DFT results

| Formula | Symmetry | System | Functional | Remark | Result | experiment |
|---|---|---|---|---|---|---|
| Ru-Ir-Cu-Al compound RuIrCuAl | P4mm, No. 99 | - | DFT (r2SCAN) | - | lowest zone-center optical phonon frequency (negative if imaginary) 148.6 cm^-1 | - |
| 1T-tin disulfide | - | (0001)-plane biaxial strain: +1.5% | HSE06@PBE | doubtful: the cell may not be fully relaxed | computed Eg^dir 2.165 eV | unstrained SnS2 (CdI2 type, P-3m1): smallest direct gap 2.88 eV (single crystal, forbidden direct transitions, optical absorption) |
| MoVC | P3m1 | - | DFT-PBEsol | - | V/N 11.4 Å³/atom | - |
| D022 titanium trialuminide | - | under uniaxial strain of +0.8% in the [001] direction | DFT-PBEsol | - | cell parameter a 3.810 Å; c-axis length 8.624 Å; theoretical density 3.416 g cm⁻³; average nearest-neighbor distance 2.694 Å; smallest first-neighbour distance of titanium 2.694 Å; distance from Ti to its farthest first-shell neighbor 2.877 Å | unstrained TiAl3 (I4/mmm): density 3.36 g/cm³; unstrained TiAl3 (tI8, I4/mmm): a = 3.84, c = 8.596 Å |
| B3 N2 P1 | I-4m2, No. 119 | - | SCAN | - | computed band-gap energy 1.54 eV | - |
| AlAs (aluminum arsenide) | - | under uniaxial strain of -1.5% in the [110] direction | SevenNet-l3i5 (machine-learned potential) | - | V/N 23.4 Å³/atom | unstrained AlAs (F-43m): volume 22.67 Å³/atom (diffraction) |
| InGaO3 II | - | under an applied pressure of 9 GPa | PBEsol+D3 | - | computed Eg^dir 2.050 eV | InGaO3 (β-Ga2O3 type, C2/m) at ambient pressure: band gap 3.3 eV (approximate) |
| rocksalt barium sulfide | Fm-3m, No. 225 | - | PET-OMAD-S (machine-learned potential) | - | V/N 31.9 Å³/atom | volume 32.58 Å³/atom (diffraction) |
| BaSe (barium selenide) | Fm-3m, No. 225 | with the lattice vectors of BaS | GW (G0W0@PBEsol) | - | computed Eg^dir 3.078 eV | unstrained BaSe (NaCl type, Fm-3m): smallest direct gap 3.66 eV (single crystal, 2 K, direct gap at X point) |
| Ca4 S3 Se1 | Pm-3m, No. 221 | - | DFT-PBEsol | - | effective mass of electrons 0.39 m_0 | - |
| 3R-LaCuO2 | - | under an applied pressure of 8 GPa | DFT (r2SCAN) | - | cell parameter a 3.750 Å; c-axis length 16.70 Å; theoretical density 5.743 g cm⁻³; average nearest-neighbor distance 1.929 Å; smallest first-neighbour distance of oxygen 1.777 Å; distance from O to its farthest first-shell neighbor 1.777 Å | LaCuO2 (delafossite, R-3m) at ambient pressure: a = 3.833, c = 17.092 Å |
| Ru-Ir-Ag-Cu compound RuIrAgCu | P3m1, No. 156 | - | DFT (r2SCAN) | - | ab-plane ρ × λ 5.878 10⁻¹⁶ Ω m²; product of resistivity and electron mean free path along the c direction 14.18 10⁻¹⁶ Ω m² | - |
| Pt (platinum) | - | under uniaxial strain of +3% in the [110] direction | DFT-PBEsol | - | dimensionless electron–phonon coupling λel-ph 0.559; electronic mean free path at T = 300 K 5.934 nm | unstrained Pt (Fm-3m): electron–phonon coupling constant 0.6 (empirical, from tunnelling, Tc and specific heat) |
| Al1 B2 P2 Sb1 | I-4m2, No. 119 | - | PET-OMAD-S (machine-learned potential) | - | elastic stiffness c44 81.01 GPa; Poisson's ratio from the Hill-averaged bulk and shear moduli 0.245; hardness (Vickers, empirical estimate) 9.910 GPa; longitudinal sound velocity vl (polycrystalline) 7.026 km s⁻¹; S-wave velocity of the polycrystalline material 4.080 km s⁻¹; θD^el 531.5 K | - |
| wurtzite ZnO | P63mc | at 4 GPa | B3LYP | - | computed band-gap energy 2.96 eV | ZnO (hexagonal, P63mc) at ambient pressure: band gap 3.3 eV |
| gallium aluminum oxide GaAlO3 | R3m, No. 160 | (0001)-plane biaxial strain: +0.5% | PBE+D3(BJ) | - | K0 104 GPa | - |